Calculated properties

wurtzite SiC (-2% biaxial strain in the (11-20) plane) was studied in MACE-MPA-0 (machine-learned potential) (remark: without LO-TO splitting), where its highest zone-center phonon frequency equals 884 cm-1. Experiment gives unstrained SiC (3C (zinc blende), F-43m) a highest zone-centre phonon of 797.5 cm⁻¹ (292 K, FTIR reflectance). Within LDA, Zr$_{2}$FeSe$_{2}$S$_{2}$ in Cm, #8 (+0.5% biaxial strain in the (001) plane) is found to have a largest spin moment on one atom of 2.421 μB. CuGaSiO4 in No. 9 was studied in HSE06, where its calculated band gap equals 1.81 eV. ordered GaP$_{0.5}$As$_{0.5}$ in P3m1, #156 (P3m1 order with 33% unlike pairs) was studied in PBEsol, where its formation energy equals -0.35 eV/atom. Within PET-MAD-S 1.6 (machine-learned potential), ordered Sc$_{0.5}$In$_{0.25}$Al$_{0.25}$N in R3m, #160 (+1.5% biaxial strain in the (0001) plane) is found to have a volume of 11.1 Å³/atom. quartz-type GeO$_{2}$ (+2.4% biaxial strain in the (0001) plane, other dimensions held) was studied in rigid-ion Morse (force field) (remark: doubtful), where its energy relative to the unstrained cell equals 3.624 meV/atom and its mean in-plane stress, positive in tension equals 2.471 GPa. ordered Ge$_{0.75}$Si$_{0.25}$ in R3m, #160 was studied in HSE06@PBE, where its calculated smallest direct gap equals 0.791 eV. Within LDA, ordered Mg$_{0.5}$Cd$_{0.5}$Sn$_{0.5}$Ge$_{0.5}$O$_{3}$ in R3, #146 is found to have a mean electron effective mass of 0.23 m_e. Within PBE+D3(BJ), LiBiO$_{2}$ in P$\bar{6}$m2, #187 is found to have a lowest optical phonon at the zone centre (negative if imaginary) of -40.49 cm⁻¹. Within r2SCAN+rVV10, ordered Pd$_{2}$Ge$_{0.5}$Si$_{0.5}$ in P$\bar{6}$m2, #187 is found to have a density of states within about 0.2 eV of the Fermi level of 0.436 states/eV per atom. Within PBEsol, tetragonal PbTiO3 in P4mm is found to have a hole mass (harmonic mean over directions) of 0.480 m_e. Within PET-OMat-S (machine-learned potential), CuCoPtNi in Pmmm (+1.5% biaxial strain in the (100) plane, other dimensions held) is found to have an energy relative to the unstrained cell of 6.392 meV/atom and a mean in-plane stress, positive in tension of 5.334 GPa.